Calculated properties

Y2Pt2In [P4/mbm] by GGA-PBEsol => lattice parameter a 7.696 Å, c-axis lattice parameter 3.608 Å, ρ 10.61 g cm⁻³, mean nearest-neighbor separation 2.865 Å
C31H16Br2N9 [P-1], at 1.5 GPa by r2SCAN+D3(BJ) => lattice parameter a 7.667 Å, lattice parameter b 12.36 Å, c-axis lattice parameter 14.01 Å, ρ 1.784 g cm⁻³, mean nearest-neighbor separation 1.189 Å, distance from hydrogen to the closest atom in its first coordination shell 1.074 Å; vs measured: C31H16Br2N9 (P-1): a = 8.036, b = 13.04, c = 14.207 Å (single crystal, 293 K, single-crystal X-ray diffraction, on the paper's own axes)
Au3In [Pmmn], +0.75% biaxial strain in the (001) plane by r²SCAN => lattice parameter a 4.733 Å, lattice parameter b 6.070 Å, c-axis lattice parameter 5.160 Å, ρ 15.81 g cm⁻³, mean nearest-neighbor separation 2.923 Å, distance from indium to the closest atom in its first coordination shell 2.926 Å; vs measured: Au3In (Pmmn): a = 4.746, b = 5.864, c = 5.168 Å (diffraction, on the paper's own axes)
SnGe5SeTe5 [Cm], +1.5% uniaxial strain along [001] by r²SCAN => lattice parameter a 23.27 Å, lattice parameter b 4.180 Å, c-axis lattice parameter 7.377 Å, ρ 5.864 g cm⁻³, mean nearest-neighbor separation 2.780 Å, distance from tin to the closest atom in its first coordination shell 2.816 Å
SrNbNO2 [Ima2], at 5 GPa by HSE => lattice parameter a 7.919 Å, lattice parameter b 5.690 Å, c-axis lattice parameter 5.727 Å, ρ 5.830 g cm⁻³, mean nearest-neighbor separation 2.031 Å, distance from oxygen to the closest atom in its first coordination shell 1.949 Å
PtS2Cl6 [P-1], at 1 GPa by r2SCAN+D3(BJ) => lattice parameter a 4.890 Å, lattice parameter b 5.833 Å, c-axis lattice parameter 7.835 Å, ρ 3.711 g cm⁻³, mean nearest-neighbor separation 2.111 Å, distance from platinum to the closest atom in its first coordination shell 2.262 Å; vs measured: PtS2Cl6 (P-1): a = 4.339, b = 6.821, c = 8.174 Å (on the paper's own axes)
CrHfF6 [I4/mmm], spins ferromagnetic by r²SCAN => lattice parameter a 5.660 Å, c-axis lattice parameter 8.517 Å, ρ 4.193 g cm⁻³, mean nearest-neighbor separation 1.988 Å
Cu4ZnCdGe2S2Se6 [Cm], at 1.5 GPa by HSE => lattice parameter a 10.99 Å, lattice parameter b 7.910 Å, c-axis lattice parameter 7.868 Å, ρ 5.412 g cm⁻³, mean nearest-neighbor separation 2.328 Å, distance from zinc to the closest atom in its first coordination shell 2.397 Å